Calculated properties

[GGA-PBEsol] trigonal AlGaAs2 (space group P3m1): electron band mass = 0.07 mₑ
[TPSS] tetragonal KYTi2O6 (space group P4/mmm), in the KYHf2O6 lattice: hole effective mass mh* harmonically averaged over directions = 1.524 mₑ
[HSEsol] beta-molybdenum disilicide (space group P6222), +2% equibiaxial strain in (0001): theoretical VBM–CBM gap = 0.54 eV
[r2SCAN+rVV10] rhombohedral GeSnN2 (space group R-3m): Hill-averaged shear modulus GH = 79.13 GPa, Young's modulus E in the Hill approximation = 204.8 GPa, elastic stiffness constant C11 = 307.4 GPa, elastic stiffness constant C12 = 112.9 GPa, elastic stiffness constant C13 = 103.7 GPa, elastic stiffness constant C33 = 244.0 GPa
[PET-OMat-S (machine-learned potential)] hexagonal FeNbS4 (space group P-6m2) (remark: doubtful: it includes the strain energy of another functional's geometry): ΔEf = -0.60 eV atom⁻¹
[PET-OMat-S (machine-learned potential)] MgAs2TiS6 (space group R3): Hill-averaged shear modulus GH = 14.36 GPa, Young's modulus E in the Hill approximation = 36.40 GPa, elastic stiffness constant C11 = 55.77 GPa, elastic stiffness constant C12 = 22.25 GPa, elastic stiffness constant C13 = 10.17 GPa, elastic stiffness constant C33 = 43.17 GPa
[DFT-LDA] cubic tetracobalt nitride (Co4N) (space group Pm-3m), +2.4% uniaxial strain parallel to [111]: density of electronic states g(E) within roughly 0.2 eV on either side of the Fermi level = 1.395 states/eV per atom, spin polarization near the Fermi level = -74.25 %, largest local spin magnetic moment μ_spin = 1.868 μ_B [experiment: Co4N (Pm-3m): ordered moment 1.75 μB (film, for Co, 17 K, polarised neutron reflectivity at 0.5 T)]
[GGA-PBEsol] rhombohedral In5Sn (space group R32), +2% equibiaxial strain in (0001) (remark: doubtful): strain energy Es = 2.365 meV/atom
[DFT-LDA] monoclinic Ge4STe3 (space group Pm), +1.5% equibiaxial strain in (010): strain energy Es = 2.861 meV/atom, average in-plane stress (σxx + σyy)/2 (tensile > 0) = 1.373 GPa
[r²SCAN] hexagonal ScBN2 (space group P-6m2): density of electronic states g(E) within roughly 0.2 eV on either side of the Fermi level = 0.320 states/eV per atom, mean carrier speed at the Fermi energy = 1.860 10⁵ m/s
[PBE0@PBE] tetragonal HfZr3S8 (space group P-4m2): theoretical VBM–CBM gap = 2.63 eV
[GGA-PBEsol] indium(I) bromide (InBr), atomically thin sheet: EA = 2.76 eV
[SCAN] PbGe7 (space group P3m1): density of electronic states g(E) within roughly 0.2 eV on either side of the Fermi level = 0.113 states/eV per atom
[GGA-PBEsol] orthorhombic Au2PdIn (space group Pmmm): volume = 17.0 A^3/atom
[GGA-PBE] hexagonal AgSn (space group P-6m2), in the AgAl lattice: density of electronic states g(E) within roughly 0.2 eV on either side of the Fermi level = 0.336 states/eV per atom, mean carrier speed at the Fermi energy = 13.30 10⁵ m/s
[GGA-PBEsol] rhombohedral AlBiFe2O6 (space group R3): hole effective mass mh* harmonically averaged over directions = 1.529 mₑ, largest local spin magnetic moment μ_spin = 3.642 μ_B